Q: What does DFT-LDA give for Li₃Cl₂Br (No. 139)?
A: The volume is 16.8 Å³ per atom.

Task: estimate the PET-OMAD-S (machine-learned potential) result for AlGa₃N₄ (No. 6).
Answer: volume 11.2 Å³ per atom

Q: What does DFT (PBEsol) give for Ta2VC3 (Immm)?
A: The volume is 10.3 Å³ per atom.

Q: What does MACE-MPA-0 (machine-learned potential) give for zirconia (No. 62)?
A: The volume is 21.9 Å³ per atom.
Measurements on ZrO2 (P21/c) find a volume of 11.74 Å³/atom (diffraction).

Task: estimate the GFN1-xTB (tight binding) result for In3AlGa2N6 (Cm).
Answer: volume 14.8 Å³ per atom

Task: estimate the SevenNet-0 (machine-learned potential) result for Co2FeAl (Fm-3m).
Answer: volume 11.6 Å³ per atom

Task: estimate the DFT (PBEsol) result for Cd10SeSTe8 (Pm).
Answer: volume 32.3 Å³ per atom

Q: What does DFT (PBE) give for Ru₂NbScSi₂ (No. 31)?
A: The volume is 15.4 Å³ per atom.

Q: What does rSCAN give for vacancy-ordered double perovskite cesium hexachlorostannate?
A: The volume is 31.6 Å³ per atom.
Experiment gives Cs2SnCl6 (Fm-3m) a volume of 30.77 Å³/atom (diffraction).

Task: estimate the DFT (PBEsol) result for GaPt₂Sb (No. 31).
Answer: volume 17.7 Å³ per atom

Q: What does MACE-MPA-0 (machine-learned potential) give for InAlP₂ (No. 115)?
A: The volume is 23.5 Å³ per atom.

Q: What does Stillinger-Weber (force field) give for Zn₃SeTe₂ (No. 44)?
A: The volume is 26.4 Å³ per atom.